{"formula": "K2Ce(PO4)2", "sg": "I41/amd", "xc": "revPBE", "E_form [eV/atom]": -2.44}
{"formula": "YTe3", "sg": "Cmcm", "xc": "DFT (r2SCAN)", "E_form [eV/atom]": -1.06}
{"formula": "HfAg", "sg": "P4/nmm, tetragonal", "case": "geometry: r2SCAN", "xc": "RPA", "E_form [eV/atom]": -0.09}
{"formula": "Heusler Ru2TiSn", "xc": "r2SCAN+D4", "E_form [eV/atom]": -0.67}
{"formula": "monoclinic MoO2", "sg": "P21/c", "xc": "vdW-DF2", "E_form [eV/atom]": -2.25, "experiment": "formation enthalpy -140 kcal/mol"}
{"formula": "sodium iodide (NaI)", "sg": "Fm-3m, cubic", "xc": "revTPSS", "E_form [eV/atom]": -1.35, "experiment": "formation enthalpy -287.7 kJ/mol, or -1.491 eV/atom (compiled standard enthalpy)"}
{"formula": "calcium hexaboride (CaB6)", "sg": "Pm-3m, cubic", "xc": "revPBE", "E_form [eV/atom]": -0.41, "experiment": "formation enthalpy -28.6 kcal/mol (298 K)"}
{"formula": "L12 ThRh3", "xc": "optB88-vdW", "E_form [eV/atom]": -0.73, "experiment": "formation enthalpy -321.7 kJ/mol (cubic, 298 K)"}